Compound; Space group; System; Method; Remark; Calculated electronic band gap [eV]; experiment
BaCaZnAu2; I-4m2; -; MS2; -; 0.0; -
ZnSrC₂O₆; #148; -; BEEF-vdW; -; 3.9; -
MoVSi₄C₆; #156; -; HSE; -; 0.0; -
ordered Cs₀.₅K₀.₂₅Rb₀.₂₅AuSe; #44; +2% strain along [100], no Poisson relaxation; HISS; -; 2.9; -
Fr₂PI₄Br; #107; -; PBE0; -; 3.4; -
ordered SnW₀.₅Mo₀.₅Te₄; #156; -; HSE; -; 0.0; -
H2As2ZrO6; P-3m1; on the lattice of H2P2ZrO6; HSE06+D3; doubtful: two programs disagree under rVV10; 6.4; -
PbZnAg₂Se₄; #121; under 3 GPa pressure; r2SCAN+D3(BJ); -; 0.0; -
CrV₃; #225; -; M06-SX; -; 0.0; -
BiAgPb; #186; cell parameters taken from CdAgBi; HISS; -; 0.0; -
PbCl2; P21/m; -; HSE; -; 4.3; PbCl2 (orthorhombic, Pnma): band gap = 4.88 eV (298 K)
AlAgRb₂I₆; #225; -; HSE; -; 0.8; -
TlCuSe₂; #122; -; rVV10; -; 0.0; -
HfZrTi2S8; P3m1; -; HSE; -; 1.1; -
Bi₆Ca₄O₁₃; #38; -; DD-r2SCANH; -; 3.7; band gap = 2.82 eV (powder, diffuse reflectance)
GaAlAuAgSe₄; #82; -; PBEsol+D3; -; 0.2; -